Crystal; Symmetry; System; Method; Result; experimental value
Ti8OsCu2Te; P2/c, no. 13; -; HSE06+D3; "density 7.61 g cm⁻³; energy relative to the most stable decomposition products 38 meV per atom"; -
BaZnSb2O5; P-1; -; r²SCAN; "density 5.47 g cm⁻³; energy relative to the most stable decomposition products 15 meV per atom; cohesion energy 4.43 eV per atom"; -
ordered Ba0.5Sr0.5TcO3; I4/mmm, no. 139; -; HSE; cell volume per atom 12.7 Å³/atom; -
LiI; P6_3/mmc, no. 194; -; r²SCAN; cell volume per atom 27.1 Å³/atom; LiI (Fm-3m): volume 27.00 Å³/atom (diffraction)
Li3Mg6Sb3N2; P-3m1, no. 164; -; r2SCAN+rVV10; "density 3.68 g cm⁻³; energy relative to the most stable decomposition products 261 meV per atom; cohesion energy 2.93 eV per atom; density of states at the Fermi energy 0.30 per eV per atom"; -
La6Gd2O11; P-3m1, no. 164; (01-12) surface; r²SCAN; specific surface energy 0.95 J m⁻²; -
MoSbS4; P-1, no. 2; -; r2SCAN+rVV10; net magnetic moment μ 0.00 μB/atom; -
Cs5KAsI3; Amm2, no. 38; -; r²SCAN; calculated VBM–CBM gap 0.93 eV; -
Ba3IrO6; I4/m, no. 87; -; HSE; calculated minimum vertical gap between the valence and conduction bands 2.01 eV; -
GaGe14Sb; F-43m, no. 216; -; r²SCAN; net magnetic moment μ 0.00 μB/atom; -
Ni3CuCd4Zn4; Pm, no. 6; -; r2SCAN+rVV10; bulk elastic modulus 122 GPa; -
BaGeO2; Pbcm, no. 57; -; r²SCAN; formation energy -2.28 eV per atom; -